First-principles data

Within PET-OMAD-S (machine-learned potential), WTiC (space group Pmn21) (remark: without LO-TO splitting) is found to have a top optical phonon of 699 cm⁻¹.
rhombohedral trinickel carbide (under uniaxial strain of +2% in the [11-20] direction, other dimensions fixed) was studied in BEEF-vdW, where its density of states within about 0.2 eV of the Fermi level equals 0.662 states/eV per atom, its energy relative to the unstrained cell equals 3.037 meV/atom and its uniaxial stress, positive in tension equals 4.755 GPa.
As measured, CdLa (Pm-3m) has a volume of 29.89 Å³/atom (diffraction). CdLa (space group R-3m) was studied in r²SCAN, where its volume equals 30.3 Å³ per atom.
Within SevenNet-l3i5 (machine-learned potential), NaAu3ZrTe4 (space group P-43m) is found to have a volume of 32.6 Å³ per atom.